Simulation summary

According to r²SCAN, Al1 Cu2 Ni1 Sc4 (space group R$\bar{3}$m, #166) has an atomic volume of 17.2 Å³/atom.
According to r2SCAN+rVV10, At2 Br2 Pt1 (space group Cmmm, #65) has an atomic volume of 31.3 Å³/atom.
At the r2SCAN+rVV10 level, K2TlLaCl6 (space group P21/c) shows an atomic volume of 32.0 Å³/atom.
At the r2SCAN+rVV10 level, At1 Br4 Tl1 (space group C2/c, #15) shows an atomic volume of 41.0 Å³/atom.
At the r²SCAN level, H6 K2 O6 Po1 (space group R$\bar{3}$, #148) shows an atomic volume of 11.4 Å³/atom.
At the r²SCAN level, Y3Ag4Ge2Si2 (space group Immm) shows an atomic volume of 19.6 Å³/atom.
According to r2SCAN+rVV10, Ba2AuSb2 (space group C2/m) has an atomic volume of 34.2 Å³/atom.
In the lab, Y2NCl3 (C2/m) shows a volume of 21.86 Å³/atom (diffraction). According to r²SCAN, Y2NCl3 (space group Pbcn) has an atomic volume of 21.9 Å³/atom.
According to r2SCAN+rVV10, Cs1 I6 Rb2 Y1 (space group R3, #146) has an atomic volume of 51.5 Å³/atom.
At the r2SCAN+rVV10 level, C$_8$H$_{17}$N$_3$O$_4$ (space group P2$_1$, #4) shows an atomic volume of 8.3 Å³/atom.
At the r²SCAN level, Be2 H2 P1 Rb1 (space group Cmcm, #63) shows an atomic volume of 16.2 Å³/atom.
At the r2SCAN+rVV10 level, Ba1 Bi1 F1 S2 (space group P4/nmm, #129) shows an atomic volume of 24.4 Å³/atom.
At the r²SCAN level, As2 Ir1 La1 Rh1 (space group P4/nmm, #129) shows an atomic volume of 18.8 Å³/atom.
In experiments on Au1 Cu1 F5 (P-1), the volume is 13.74 Å³/atom (diffraction). At the r2SCAN+rVV10 level, Au1 Cu1 F5 (space group C2/c, #15) shows an atomic volume of 13.0 Å³/atom.
At the r²SCAN level, Ir1 Ni12 Zn3 (space group P4/mmm, #123) shows an atomic volume of 11.2 Å³/atom.
At the r2SCAN+rVV10 level, Ge3 Pt1 Te4 Y8 (space group R$\bar{3}$m, #166) shows an atomic volume of 27.2 Å³/atom.
According to r²SCAN, Au10 Ga1 Zn6 (space group P$\bar{3}$1m, #162) has an atomic volume of 16.5 Å³/atom.
According to r²SCAN, O6 Pu1 Ra2 Sn1 (space group Fm$\bar{3}$m, #225) has an atomic volume of 15.9 Å³/atom.
According to r2SCAN+U, Ca2 Fe5 Mn3 O24 Sr6 (space group P2, #3) has an atomic volume of 11.1 Å³/atom.
At the r2SCAN+rVV10 level, C$_{12}$H$_8$ClNO$_2$S$_2$ (space group P$\bar{1}$, #2) shows an atomic volume of 11.2 Å³/atom.
According to r²SCAN, Ga1 Ir1 Mg1 (space group P$\bar{6}$m2, #187) has an atomic volume of 15.8 Å³/atom.
At the r²SCAN level, Hf1 Ir1 Zn1 (space group Cmcm, #63) shows an atomic volume of 16.7 Å³/atom.
According to r2SCAN+rVV10, I5 In1 Tl2 (space group Cm, #8) has an atomic volume of 45.5 Å³/atom.
Measurements on C2H6BiN9OS (P-1) find a volume of 11.77 Å³/atom (298 K, diffraction). At the r2SCAN+rVV10 level, C$_2$H$_6$BiN$_9$OS (space group P$\bar{1}$, #2) shows an atomic volume of 11.3 Å³/atom.
According to r²SCAN, B2 Ca1 Ir1 O6 (space group R$\bar{3}$, #148) has an atomic volume of 10.6 Å³/atom.
In experiments on SrGeO3 (C2/c), the volume is 15.91 Å³/atom (293 K, diffraction). According to r²SCAN, strontium germanate (space group P2$_1$2$_1$2$_1$, #19) has an atomic volume of 15.0 Å³/atom.
According to r2SCAN+rVV10, Tl4CeY3Se8 (space group R-3m) has an atomic volume of 29.2 Å³/atom.
At the r²SCAN level, Cu1 F6 K1 Zn1 (space group Imma, #74) shows an atomic volume of 14.4 Å³/atom.
At the r²SCAN level, Fe3Rh5 (space group Cmmm) shows an atomic volume of 13.5 Å³/atom.
According to r²SCAN, Hf7S12 (space group P-1) has an atomic volume of 21.3 Å³/atom.
According to r²SCAN, Al7 Ca1 Ni5 (space group Imm2, #44) has an atomic volume of 13.8 Å³/atom.
At the r²SCAN level, Ag1 Ga1 Sr2 (space group Amm2, #38) shows an atomic volume of 31.5 Å³/atom.